DFT results

As measured, NaNbO3 (Pbcm) has a = 3.915 Å (perovskite, on the paper's own axes). P-phase sodium niobate was studied in revPBE+D3, where its a-axis length equals 5.515 Å, its cell length b equals 5.591 Å and its unit-cell edge length c equals 15.468 Å.
Within PBE0, Dy-211 (BaDy₂CuO₅) (remark: in its own antiferromagnetic order; 4f moments left out) is found to have a net magnetization of 0.00 Bohr magnetons per atom.
Experiment gives CaI2 (P-3m1) a = 4.48 Å (CdI2 type). CaI2 (space group P-3m1) was studied in HSE06 hybrid DFT, where its a-axis length equals 4.538 Å and its unit-cell edge length c equals 7.721 Å.
chalcopyrite zinc tin phosphide (space group I-42d, no. 122) was studied in optB88-vdW, where its rigidity modulus μ of the isotropic aggregate equals 38.3 GPa, its isotropic Young's modulus equals 96.1 GPa, its Poisson coefficient ν in the isotropic approximation equals 0.254, its elastic stiffness constant C11 equals 98.4 GPa, its elastic stiffness constant C12 equals 48.1 GPa and its elastic stiffness constant C13 equals 48.0 GPa.
Experimentally, Ti3SiC2 (P63/mmc) has a bulk modulus of 185.6 GPa (polycrystal, 298 K, resonant ultrasound spectroscopy). Ti3SiC2 (space group P63/mmc) was studied in PBE0, where its bulk elastic modulus equals 208 GPa.
Experimentally, Fe3O4 (Fd-3m) has a shear modulus of 60.3 GPa (magnetite, inverse spinel, single crystal, Voigt-Reuss-Hill average from single-crystal constants, GHz ultrasonic interferometry), a Young's modulus of 230 GPa (cubic, polycrystal, 293 K, isotropic average from single-crystal data), a Poisson's ratio of 0.26 (magnetite, isotropic mean value for mineral), a C11 of 273 GPa (magnetite, single crystal, 298 K) and a C12 of 104 GPa (magnetite, spinel, single crystal, 298 K). magnetite (iron(II,III) oxide) was studied in PBE+D3 (remark: D3 may have made this false), where its rigidity modulus μ of the isotropic aggregate equals 54.5 GPa, its isotropic Young's modulus equals 148 GPa, its Poisson coefficient ν in the isotropic approximation equals 0.359, its elastic stiffness constant C11 equals 238 GPa, its elastic stiffness constant C12 equals 144 GPa and its elastic stiffness constant C13 equals 144 GPa.
tetragonal BiOI (space group P4/nmm) was studied in PBE0 (remark: without LO-TO splitting), where its highest-frequency Γ mode without LO–TO splitting equals 472 cm-1.
Measurements on Pb2O3 (P21/c) find a volume of 15.28 Å³/atom (diffraction). Within r2SCAN0, Pb2O3 (space group P21/c) is found to have an average volume per atom of 15.3 Å³/atom.